- AlTaO4 in Pbcn, (001) surface: r²SCAN ionization potential 8.1 eV
- Cu16Sb2Si7Se23 in No. 1: r2SCANh volume per atom 21 Å³ per atom
- TiGe6NbMoF24 in No. 15: r2SCAN+U+rVV10 (remark: the magnetic order is undecided) largest site-resolved magnetic moment 1.77 μB, saturation magnetisation μ_0M_s 0.07 T, energy of the lowest non-ferromagnetic order relative to the ferromagnetic state 0.0 meV per magnetic atom
- KLiNi6Sb2O12 in No. 12: r2SCAN+U (remark: the magnetic order is undecided) largest site-resolved magnetic moment 1.67 μB, saturation magnetisation μ_0M_s 0.17 T, energy of the lowest non-ferromagnetic order relative to the ferromagnetic state -36 meV per magnetic atom
- L12 FePd3: r²SCAN ΔE_f -0.2 eV atom⁻¹ [expt.: formation enthalpy -0.1658 eV/atom (high-temperature direct synthesis calorimetry)]
- Fe2Cr3O12 in No. 2: r2SCAN+U+rVV10 largest site-resolved magnetic moment 3.92 μB, saturation magnetisation μ_0M_s 0.00 T, energy of the lowest non-ferromagnetic order relative to the ferromagnetic state -8 meV per magnetic atom
- Pt3PbSn5 in No. 64: r²SCAN volume per atom 23 Å³ per atom
- Al2GeSe4 in No. 164: HSE calculated band gap 1.7 eV
- La6Zn4O13 in Ima2: r2SCAN+U density 6.71 g/cm3
- HgZn4S5(1 2 0) slab in No. 82: r²SCAN ionization potential 6.2 eV
- Ca3Sc3AlSi2 in No. 69: r²SCAN modulus of rigidity 32 GPa, tensile modulus 79 GPa
- SmMoN3 in R3c, (11-20) surface: r²SCAN (remark: 4f levels left out) ionization potential 5.6 eV
- Sr4Cu2ScInO6Se2(1 1 1) slab in No. 11: r²SCAN specific surface energy 0.8 J/m^2
- Ge3I4Br2 in No. 12: evGW0 from r2SCAN lowest direct quasiparticle bandgap at the evGW₀ level 3.08 eV
- Zn16PbGe8Si7As32 in P-4: r2SCANh volume per atom 22 Å³ per atom
- ZnHf3V8O24 in No. 2: HSE density 4.74 g/cm3
- GeSbTe2I in R-3m: r²SCAN density 5.66 g/cm3, decomposition energy (negative if stable) 35 meV/atom, energy of cohesion 2.60 eV atom⁻¹
- HgGaO2 in No. 12: HSE calculated smallest direct band-gap energy E_g,dir 0.87 eV, calculated energy gap including spin-orbit interaction 0.77 eV
- MgZnSi2N4(0 1 0) slab in No. 7, alternative termination: r²SCAN specific surface energy 2.1 J/m^2
- tantalum ditelluride (TaTe2) in No. 15: r2SCAN+D4 volume per atom 29 Å³ per atom [expt.: TaTe2 (C2/m): volume 26.32 Å³/atom (diffraction)]
- Ti2BC in No. 63: r²SCAN modulus of rigidity 175 GPa, tensile modulus 416 GPa
- Sc3Ru2Si3 in No. 63: r²SCAN ΔE_f -0.9 eV atom⁻¹
- Mo3O4 in No. 141: r2SCAN+U incompressibility 144 GPa
- scandium monogermanide (ScGe) in No. 62: r²SCAN ΔE_f -0.9 eV atom⁻¹